First-principles data

Pt₄LaB (P6/mmm) by DFT (PBE) → V/N 17 A^3/atom
ZrOTe (P4/nmm) by r2SCAN meta-GGA → V/N 21 A^3/atom
TlHgCa₃ (P4₂/mnm) by r2SCAN meta-GGA → V/N 31 A^3/atom
Y₂LiAsSe₂ (P3̄m1) by HSE06 hybrid DFT → V/N 24 A^3/atom
Co₆Y (P4₂/mnm) by r2SCAN meta-GGA → V/N 13 A^3/atom
RbBrCl₂ (P6₂22) by r2SCAN meta-GGA → V/N 61 A^3/atom
Zr₄Ba₃O₁₁ (Cmmm) by r2SCAN meta-GGA → V/N 15 A^3/atom
Pt₄U₃Ge₄ (Immm) by r2SCAN meta-GGA → V/N 19 A^3/atom
MoTe2 (P21/m) by r2SCAN+rVV10 → V/N 26 A^3/atom; vs experiment: MoTe2 (P63/mmc): volume 24.96 Å³/atom (diffraction)
CoSr₂SbO₆ (P1̄) by r2SCAN+rVV10 → V/N 12 A^3/atom
La₂NCl₃ (Ibam) by r2SCAN+rVV10 → V/N 24 A^3/atom
NaLiAgSb (F-43m) by HSE06 hybrid DFT → V/N 20 A^3/atom
Rh₆SrAs₄ (P6̄m2) by DFT (PBE) → V/N 16 A^3/atom; vs experiment: volume 15.66 Å³/atom (diffraction)
CuYPbSe₃ (Cmcm) by r2SCAN meta-GGA → V/N 24 A^3/atom
K2BaMnRu2O9 (R-3m) by r2SCAN+U → V/N 14 A^3/atom
LiLuW2O8 (I-4) by r2SCAN meta-GGA → V/N 12 A^3/atom
AgPd₄Ba (Cmmm) by r2SCAN meta-GGA → V/N 20 A^3/atom
Fe₄CoGeO₈ (Imm2) by r2SCAN+U → V/N 11 A^3/atom
U2IrGe2 (C2/m), no spin by r2SCAN meta-GGA → V/N 20 A^3/atom
VCrO₃F (P1) by r2SCAN+U → V/N 10 A^3/atom
NiTeO3 (Pnma) by r2SCAN+rVV10 → V/N 11 A^3/atom
YAsTe (P4/nmm) by r2SCAN+rVV10 → V/N 25 A^3/atom
GaCoNi₂ (Fm3̄m) by r2SCAN meta-GGA → V/N 12 A^3/atom
NbLuBa₂O₆ (I4/m) by r2SCANh → V/N 15 A^3/atom